Simulation summary

When F on O's site in tetragonal BaTiO3 (P4mm) (site 1b at 0.5 0.5 0.04) is calculated with hybrid DFT (HSE06) (remark: further charges may be stable; By its imaginary polar vibration the perfect crystal would distort at 0 K, and these numbers are for the undistorted form), the ZPL position for hole capture by a center of charge 0 is 3.01 eV, the relaxation energy for hole capture in charge state 0 is 0.71 eV, the ⟨ħω⟩ (h⁺ capture, initial q = 0) is 85 meV, the S (Huang–Rhys, lower bound) for h⁺ capture at q = 0 is 8.4, the classical activation energy for non-radiative capture of a hole by the defect with charge 0 is 1.87 eV and the emission peak energy for radiative hole capture in charge state 0 is 2.30 eV.
We ran r2SCAN with HSE06 band edges on Mg_Lu in fergusonite lutetium orthotantalate (#15) (Δμ at the growth limit of lowest defect ΔH_f) and found that its defect formation energy with E_F halfway between the VBM and CBM is 0.44 eV.
We ran r2SCAN+rVV10 on TaAsO4 (#12) and found that its energy of exfoliation is 15.7 meV/Å^2, its E_exfoliation is 33 meV/atom and its interlayer binding energy for an energetically more favourable stacking is 16.1 meV/Å^2.
We ran DFT (r2SCAN) on the (210) face of wurtzstannite copper zinc tin sulphide (outermost layer Cu2ZnSnS4, subsurface Cu2ZnSnS4) and found that its electron work function is 5.4 eV. Measurements on Cu2ZnSnS4 (I-4) find a work function of 4.68 eV (single crystal, slight residual surface contamination, XPS).
We ran hybrid DFT (HSE06) on a nearest-neighbor Al_Ga–F_N pair in wurtzite gallium mononitride (#186) and found that its metastable double donor level (+2/+1) above E_v is 2.78 eV, its metastable double donor level (+2/+1) below E_c is 0.42 eV, its metastable donor level (+1/0) above E_v is 2.34 eV and its metastable donor level (+1/0) below E_c is 0.86 eV.
When the (001) face of YZrAs (yttrium zirconium arsenide) (#139) (outermost layer Y, subsurface As) is calculated with DFT (r2SCAN), the surface energy γ is 1.0 J/m2.
We ran DFT (r2SCAN) on neutral V_Y in Y5Ir2O12 (yttrium iridium oxide) (#12) (Wyckoff position 4i (0.31, 0, 0.67), Y-rich limit) and found that its formation energy E_f is 10.4 eV.
We ran hybrid DFT (HSE06) on In_Se in Mg2In2Se5 (magnesium indium selenide) (#164) (2d (1/3, 2/3, z) with z = 0.4) (remark: further charges may be stable) and found that its donor level (+1/0) above E_v is 1.00 eV, its donor level (+1/0) below E_c is 0.45 eV, its acceptor level (0/-1) above E_v is 1.04 eV and its acceptor level (0/-1) below E_c is 0.41 eV.
We ran hybrid DFT (HSE06) on the (100) face of Sr2HfGeO6 (#123) (outermost layer HfGeO4, subsurface Sr2O2, from the bulk band edges) and found that its electron affinity (EA) is 3.1 eV.
When the (100) surface of K2SrCu(NO2)6 (Fmmm) (ending in 2 O over SrCuN4O4, from the bulk band edges) is calculated with DFT (r2SCAN), the electron affinity (EA) is 4.6 eV.
We ran DFT (r2SCAN) on the (001) face of IrSb2 (iridium antimonide) (#14) (outermost layer Sb, subsurface Sb and Ir) and found that its directionally averaged tensile surface stress is -0.5 N/m.
We ran hybrid DFT (HSE06) on Se_As in leiteite (zinc metaarsenite) (reduced coordinates (0.49, 0.72, 0.91), position 4e) and found that its transition level (+1/-1) above E_v is 2.91 eV and its transition level (+1/-1) below E_c is 1.93 eV.
We ran DFT (r2SCAN) on parawollastonite (monocalcium silicate) and found that its average volume per atom is 13 Å3/atom. Measurements on it find a volume of 13.24 Å³/atom (diffraction).
We ran hybrid DFT (HSE06) on a nearest-neighbor Sr_Hf–Y_Hf pair in hafnium(IV) oxide (#29) (remark: the host may rearrange around Sr_Hf–Y_Hf(+1)) and found that its magnetic moment (q = +1) is 2 μB.
When the (011) face of AgAlTeS (#24) (outermost layer Ag, subsurface Te, from the bulk band edges) is calculated with hybrid DFT (HSE06), the electron affinity (EA) is 3.8 eV.
When the (10-11) face of Zr5Al3C (zirconium aluminum carbide) (#193) (outermost layer half a plane of ZrAl, subsurface ZrAl and Zr) is calculated with DFT (r2SCAN), the electron work function is 3.6 eV.